Calculated properties

crystal & symmetry & system & observed & method & remark & result \\
\hline
InGa2AlSb4 & I-4 & - & - & PET-OMat-S (machine-learned potential) & - & formation energy -0.13 eV atom⁻¹ \\
orthorhombic ordered Ga$_{0.75}$Al$_{0.25}$Sb & No. 25 & - & - & r²SCAN & - & density 5.177 g cm⁻³; average nearest-neighbor distance ⟨d$_{NN}$⟩ 2.657 Å; a 4.347 Å; unit-cell parameter b 8.699 Å; c-axis lattice parameter 6.134 Å; mean Sb-site bond distance (CN = 4) 2.661 Å \\
trigonal O$_6$PbRe$_2$ & No. 162 & - & - & HSE12s & - & maximum local spin moment 1.275 μB \\
cubic AgAuCa$_2$ & No. 225 & - & - & HSEsol & - & calculated band gap 0.00 eV \\
Ba3V2O8 & R-3m & -1% biaxial strain in the (0001) plane & - & r²SCAN & - & lowest Γ-point phonon frequency excluding acoustic modes (imaginary reported as negative) 46.19 cm-1; ε$_∞$ (isotropic average) 3.706; directionally averaged long-wavelength refractive index 1.925; refractive index difference n$_e$ − n$_o$ 0.010 \\
Rb4AuI3 & Cmmm & - & - & r²SCAN0 & - & calculated band gap 4.78 eV \\
Rb2HOBr & P21/m & +0.5% uniaxial strain along [001] & - & GGA-PBEsol & - & volume per atom 25.6 Å^3/atom \\
rhombohedral CdGaSSb & No. 160 & - & - & PET-OMAD-S (machine-learned potential) & - & bulk modulus 52 GPa \\
tetragonal Al$_5$IrNi$_2$Ru$_2$ & No. 99 & - & - & PBEsol+DMFT & - & calculated band gap 0.00 eV \\
rhombohedral ordered Mg$_{1.5}$Zn$_{0.5}$TiO$_4$ & No. 166 & - & - & SevenNet-l3i5 (machine-learned potential) & without LO-TO splitting & maximum zone-center phonon frequency (no LO-TO splitting) 748 cm-1 \\
tetragonal Al$_3$CuLa & No. 107 & - & - & SOGGA & - & volume per atom 19.1 Å^3/atom \\
trigonal ordered Na$_{0.5}$Li$_{0.5}$BeSb & No. 164 & - & - & WC & - & electron effective mass 0.36 m0 \\
B5P2AsSb2 & C2 & - & - & PET-OMat-S (machine-learned potential) & - & formation energy 0.04 eV atom⁻¹ \\
ZrGeO4 & Cmmm & +3% biaxial strain in the (001) plane & unstrained ZrGeO4 (I41/a): volume = 10.41 Å³/atom (diffraction) & r²SCAN & - & volume per atom 11.6 Å^3/atom \\
pyrite-type MgO$_2$ & - & -1.5% biaxial (001) strain at constant perpendicular cell length & - & GGA-PBEsol & - & static dielectric constant ε$_0$ 6.2 \\
rhombohedral AlSbSe$_3$ & No. 160 & - & - & DD-RSH-CAM & - & calculated band gap 0.98 eV \\
hexagonal AuZn$_4$Zr & No. 191 & (11-20) biaxial strain, ε = -0.8% & - & HSE12s+SOC & - & calculated band gap 0.00 eV \\
trigonal S$_3$Se$_2$Sn$_3$Te & No. 156 & - & - & rVV10 & - & lowest Γ-point phonon frequency excluding acoustic modes (imaginary reported as negative) 18.14 cm-1 \\
hexagonal STi & No. 189 & - & - & GFN1-xTB (tight binding) & doubtful: it relaxed to a cell whose proportions differ from the given one's by over 8% & lowest Γ-point phonon frequency excluding acoustic modes (imaginary reported as negative) 54.52 cm-1 \\
monoclinic Ca$_3$P$_4$Zn$_2$ & No. 12 & - & - & r²SCAN & without LO-TO splitting & maximum zone-center phonon frequency (no LO-TO splitting) 429 cm-1 \\
rhombohedral C$_2$Cr$_2$Nb & No. 166 & - & - & GGA-PBEsol & - & DOS within ~0.2 eV of E$_F$ 0.907 states/eV per atom; Voigt–Reuss–Hill shear modulus 104.1 GPa; E$_{VRH}$ 275.9 GPa; C11 476.0 GPa; C12 130.0 GPa; C13 179.9 GPa \\
monoclinic Cu$_2$Te$_3$Zr & No. 12 & at 2 GPa & - & r²SCAN & - & DOS within ~0.4 eV of E$_F$ 0.098 states/eV per atom \\
Fe6InSi & P4/mmm & - & - & SOGGA11 & - & DOS within ~0.2 eV of E$_F$ 0.948 states/eV per atom; spin polarization near the Fermi level -39.38 %; maximum local spin moment 2.581 μB \\
tetragonal ordered Ta$_{0.5}$Nb$_{2.5}$Ru & No. 139 & - & - & r²SCAN+SOC & - & volume per atom 16.9 Å^3/atom \\